| compound | space group | measured | functional | result |
|---|---|---|---|---|
| ordered Cd$_{0.5}$Zn$_{0.5}$S | P3m1, No. 156 | - | GGA-PBEsol | density 4.580 g/cm3; mean NN distance 2.373 Å; lattice parameter a 3.937 Å; unit cell dimension c 6.533 Å; min. NN distance for Cd 2.485 Å |
| CrB-type CaSi | Cmcm | density 2.39 g/cm³, a = 4.59, b = 10.795, c = 3.91 Å (diffraction, on the paper's own axes) | GGA-PBE | density 2.377 g/cm3; mean NN distance 2.769 Å; lattice parameter a 4.543 Å; lattice parameter b 10.75 Å; unit cell dimension c 3.900 Å; avg. NN distance at the Ca site (15 neighbors) 3.474 Å |
| AuBa$_2$Cl$_8$Ga | P4mm, No. 99 | - | PBE+D3(BJ) | density 4.204 g/cm3; mean NN distance 2.675 Å; lattice parameter a 4.900 Å; unit cell dimension c 13.57 Å; mean radius of the first coordination shell around the chlorine site 3.098 Å |
| NbWV2S8 | Imm2 | - | GGA-PBEsol | density 4.896 g/cm3; mean NN distance 2.304 Å; lattice parameter a 8.148 Å; lattice parameter b 8.157 Å; unit cell dimension c 6.482 Å; avg. NN distance at the S site (3 neighbors) 2.360 Å |
| InLi3O2 | Cmme | - | GGA-PBEsol | density 3.355 g/cm3; mean NN distance 1.930 Å; lattice parameter a 5.923 Å; lattice parameter b 7.515 Å; unit cell dimension c 7.455 Å; avg. NN distance at the Li site (2 neighbors) 1.888 Å |
| Bi$_3$O$_7$Ta | P$\bar{1}$, No. 2 | Bi3O7Ta (phase not stated): density 9.327 g/cm³ (from XRD lattice parameters) | GGA-PBE | density 9.048 g/cm3; mean NN distance 2.088 Å; lattice parameter a 6.724 Å; lattice parameter b 7.010 Å; unit cell dimension c 7.693 Å; avg. NN distance at the Ta site (6 neighbors) 2.009 Å |
| P$_8$Si$_3$Zr$_3$ | P$\bar{6}$, No. 174 | - | GGA-PBEsol | density 3.841 g/cm3; mean NN distance 2.357 Å; lattice parameter a 9.224 Å; unit cell dimension c 3.554 Å; mean radius of the first coordination shell around the phosphorus site 2.358 Å |
| Ge$_3$LaTi | P6$_3$/mmc, No. 194 | a = 6.3, c = 5.915 Å (powder X-ray diffraction) | GGA-PBE | density 6.514 g/cm3; mean NN distance 2.719 Å; lattice parameter a 6.342 Å; unit cell dimension c 5.924 Å; avg. NN distance at the Ti site (6 neighbors) 2.622 Å |
| Co$_3$Mn$_2$Pt$_3$ | Pmm2, No. 25 | - | GGA-PBEsol | density 14.34 g/cm3; mean NN distance 2.501 Å; lattice parameter a 3.626 Å; lattice parameter b 5.277 Å; unit cell dimension c 5.277 Å; avg. NN distance at the Pt site (12 neighbors) 2.644 Å |
| CCaNa$_4$S | P$\bar{6}$m2, No. 187 | - | GGA-PBEsol | density 1.947 g/cm3; mean NN distance 2.678 Å; lattice parameter a 4.491 Å; unit cell dimension c 8.598 Å; avg. NN distance at the Ca site (3 neighbors) 2.593 Å |
| L12 Fe$_3$Ni | Pm$\bar{3}$m, No. 221 | - | GGA-PBEsol | density 8.937 g/cm3; mean NN distance 2.459 Å; lattice parameter a 3.477 Å; avg. NN distance at the Ni site (12 neighbors) 2.459 Å |
| C$_5$Si$_2$TiV$_2$ | R3m, No. 160 | - | GGA-PBE | density 3.871 g/cm3; mean NN distance 1.927 Å; lattice parameter a 3.167 Å; unit cell dimension c 39.41 Å; avg. NN distance at the V site (4 neighbors) 1.955 Å |